DFT results

Task: estimate the r2SCAN result for Zr5Si4 [P63/mcm].
Answer: atomic volume 18.4 A^3/atom

Task: estimate the r²SCAN+U result for AgNi2TeO6 [P1, no. 1].
Answer: average Bader volume of Ag 14.7 Å3, average Bader volume of Ni 9.0 Å3, average Bader volume of Te 8.9 Å3 and average Bader volume of O 11.9 Å3

Q: What does r²SCAN+rVV10 give for PbIrBr6 [C2/m, no. 12]?
A: The interband ε2 at 3 eV is 2.1 and the interband ε2 at 5 eV is 8.0.

Task: estimate the r2SCAN result for Zr3NiSi2 [Pnma].
Answer: Zr 4d orbital occupancy per atom 3.1, Zr 4d-band center vs. EF (occupied states) -1.99 eV, Ni 3d orbital occupancy per atom 8.8, Ni 3d-band center vs. EF (occupied states) -2.47 eV, Si 3p orbital occupancy per atom 3.1 and Si 3p-band center vs. EF (occupied states) -2.86 eV

Task: estimate the r2SCAN result for SrAg2Se2 [R-3m, no. 166].
Answer: VB1–VB2 splitting 0.00 eV

Task: estimate the r2SCAN result for Mn3Am2Sb4S12 [C2/m, no. 12].
Answer: Fermi-level DOS projected onto Mn 3d orbitals (per eV per Mn atom) 0.19, Fermi-level DOS projected onto Am 6d orbitals (per eV per Am atom) 0.081, Fermi-level DOS projected onto Am 5f orbitals (per eV per Am atom) 2.84, Fermi-level DOS projected onto Sb 5s orbitals (per eV per Sb atom) 0.034, Fermi-level DOS projected onto Sb 5p orbitals (per eV per Sb atom) 0.038 and Fermi-level DOS projected onto S 3p orbitals (per eV per S atom) 0.19

Q: What does r2SCAN give for LaMnSi [P4/nmm]?
A: The atomic volume is 22.2 A^3/atom.

Q: What does r²SCAN + spin-orbit coupling give for BaMg2P2 [I4/mmm, no. 139]?
A: The spin-splitting energy ΔE (VB) is 0.00 meV, the linear spin-splitting coefficient for holes is 0.00 eV Å, the spin splitting of the conduction band is 0.00 meV and the CB spin-splitting coefficient α is 0.00 eV Å.

Q: What does r2SCAN give for Na5LaW4O16 [I41/a]?
A: The VB1–VB2 splitting is 0.00 eV.

Task: estimate the r²SCAN+rVV10 result for CsAgCeCl6 [P-31c, no. 163].
Answer: convex hull distance ΔE_hull 59 meV atom⁻¹, E_coh 3.75 eV/atom and mass density 3.12 g/cm³

Q: What does r2SCAN give for MgZrCu2 [Fm-3m]?
A: The elastic modulus c11 is 160 GPa, the elastic modulus c12 is 84.7 GPa and the elastic modulus c44 is 68.0 GPa.

Q: What does r2SCAN give for Sc11Mg9Ni4 [Cmmm, no. 65]?
A: The atomic volume is 20.7 A^3/atom.

Measurements on ZnIn2Se4 (I-4) find a volume of 26.60 Å³/atom (diffraction).
Task: estimate the r²SCAN+rVV10 result for ZnIn2Se4 [P3m1].
Answer: atomic volume 26.1 A^3/atom

Task: estimate the r²SCAN+U result for Cs2ScV3F12 [R-3m, no. 166].
Answer: Drude plasma frequency 0.32 eV, root-mean-square Fermi velocity 1.02 ×10⁵ m/s, resistivity–mean free path product (ρλ) 504 ×10⁻¹⁶ Ω m², lowest plasma frequency ωp 0.01 eV, maximum plasma frequency 0.39 eV and best-axis ρλ 336 ×10⁻¹⁶ Ω m²

Task: estimate the r2SCAN result for SrAu4ZnAl2 [R-3m].
Answer: interband ε2 at 3 eV 9.5 and interband ε2 at 5 eV 4.0

Task: estimate the r2SCAN result for Cu9SbAs2S12 [I-42m, no. 121].
Answer: Fermi-level DOS projected onto Cu 3d orbitals (per eV per Cu atom) 0.065, Fermi-level DOS projected onto Sb 5s orbitals (per eV per Sb atom) 0.014, Fermi-level DOS projected onto Sb 5p orbitals (per eV per Sb atom) 0.003, Fermi-level DOS projected onto As 4s orbitals (per eV per As atom) 0.027, Fermi-level DOS projected onto As 4p orbitals (per eV per As atom) 0.005 and Fermi-level DOS projected onto S 3p orbitals (per eV per S atom) 0.063

Task: estimate the r²SCAN+rVV10 result for LaGaBi2 [P6/mmm].
Answer: elastic shear modulus 34.6 GPa, Young modulus 86.8 GPa, Poisson's ratio 0.25, mass density 8.90 g/cm³, bulk modulus (K) 59.0 GPa and universal elastic anisotropy index 0.04

Q: What does r2SCAN give for Cr2NiB2 [P4/mbm, no. 127]?
A: The Bader partial charge averaged over Cr sites is 0.97 e, the Bader partial charge averaged over Ni sites is -0.30 e and the Bader partial charge averaged over B sites is -0.82 e.

Q: What does r²SCAN+U give for Ca2FeIrO6 [C2/m, no. 12]?
A: The atomic volume is 11.5 A^3/atom.

Q: What does r²SCAN+rVV10 shifted to the HSE06 gap give for C11H16N2O3 [P-1, no. 2]?
A: The RI (long-wavelength limit) is 1.65, the high-frequency relative permittivity is 2.72, the refractive index at 589 nm is 1.67, the Δn (long-wavelength limit) is 0.154, the birefringence Δn at 589 nm is 0.167 and the Abbe number (νd) is 41.

Task: estimate the r2SCAN result for HfCo2Ni [P4/mmm, no. 123].
Answer: Hf 5d orbital occupancy per atom 3.3, Hf 5d-band center vs. EF (occupied states) -3.15 eV, Co 3d orbital occupancy per atom 7.8, Co 3d-band center vs. EF (occupied states) -2.24 eV, Ni 3d orbital occupancy per atom 8.8 and Ni 3d-band center vs. EF (occupied states) -2.22 eV

Q: What does r²SCAN+U+rVV10 give for HgVBr2 [P2/c]?
A: The atomic volume is 28.0 A^3/atom.

Task: estimate the r2SCAN result for Sc2WRu3 [Cmmm].
Answer: Fermi-level DOS including spin-orbit effects 0.26 per eV per atom and cohesive energy including spin-orbit coupling 6.12 eV/atom

Task: estimate the r2SCAN result for Na2Cu2TeO6 [C2/m, no. 12].
Answer: total magnetic moment per atom 0.00 μ_B/atom